tetragonal Pt<sub>2</sub>Si by DFT-PBE -> lattice parameter a 3.972 Å, c lattice constant 6.009 Å; vs observed: a = 3.948, c = 5.963 Å (diffraction)
mixed-valence perovskite CsAuBr3 by r2SCANh -> lattice parameter a 7.832 Å, c lattice constant 11.493 Å; vs observed: a = 7.787 Å (tetragonal distorted perovskite, single crystal, 298 K, single-crystal X-ray diffraction)
skutterudite RhSb<sub>3</sub> by DFT-PBE -> lattice parameter a 9.376 Å; vs observed: a = 9.232 Å (CoAs3 type)
orthorhombic Cu<sub>2</sub>CdGeS<sub>4</sub> by r2SCAN+rVV10 -> lattice parameter a 7.665 Å, b 6.502 Å, c lattice constant 6.271 Å; vs observed: a = 7.705 Å (powder X-ray diffraction, on the paper's own axes)
half-Heusler ZrNiSn by DFT-PBE -> lattice parameter a 6.151 Å; vs observed: a = 6.109 Å (neutron powder diffraction)
orthorhombic SrSn<sub>2</sub>Se<sub>4</sub> (space group #43) by PBE0 (remark: it relaxed far from the starting structure) -> lattice parameter a 21.380 Å, b 21.241 Å, c lattice constant 15.507 Å; vs observed: a = 21.892, b = 21.893, c = 13.547 Å (293 K, diffraction, on the paper's own axes)
tetragonal SrAuSi<sub>3</sub> (space group #107) by r2SCAN0 -> lattice parameter a 4.387 Å, c lattice constant 9.967 Å; vs observed: a = 4.409, c = 9.947 Å
fcc PdH by DFT-r2SCAN -> lattice parameter a 4.101 Å; vs observed: a = 4.09 Å
filled skutterudite CeFe4P12 by vdW-DF3-opt2 -> lattice parameter a 7.766 Å; vs observed: a = 7.792 Å (filled skutterudite, X-ray diffraction)
CsCl-type LuPd (space group Pm-3m) by r2SCAN+rVV10 -> lattice parameter a 3.399 Å; vs observed: a = 3.422 Å (diffraction)
rock-salt LaP by AM05 -> lattice parameter a 5.982 Å; vs observed: a = 6.01 Å (rock-salt)
full-Heusler Co<sub>2</sub>MnSn by vdW-DF3-opt2 -> lattice parameter a 5.939 Å; vs observed: a = 5.991 Å (D0_3)